First-principles data

Al4Te2SeS (P3m1) by PBE0 => computed E_gap 2.25 eV
PbSnSSe (P3m1) by HSE06@PBE => computed E_gap 1.07 eV
Na2Mn2AsSb (P4mm), -2.25% biaxial strain in the (001) plane, other dimensions held by DFT (PBEsol) (remark: doubtful: the gap is so narrow that the bands may be crossed or inverted) => computed E_gap 0.09 eV
WReS4, sheet, +1% biaxial strain in its plane by MS2 => computed E_gap 0.00 eV
AlGaAs2 (P3m1) by HSE06@PBE => computed E_gap 1.46 eV
PtSnS2Se2, sheet by WC => computed E_gap 0.85 eV
MnSe (P63mc) by PBE0 (remark: not the ground state) => computed E_gap 2.38 eV [lab value: MnSe (P63mc): band gap 3.5 eV (nanostructure, optical gap)]
Ag6GeCrS8 (Pm), -1% biaxial strain in the (010) plane by HSE06 hybrid DFT => computed E_gap 0.71 eV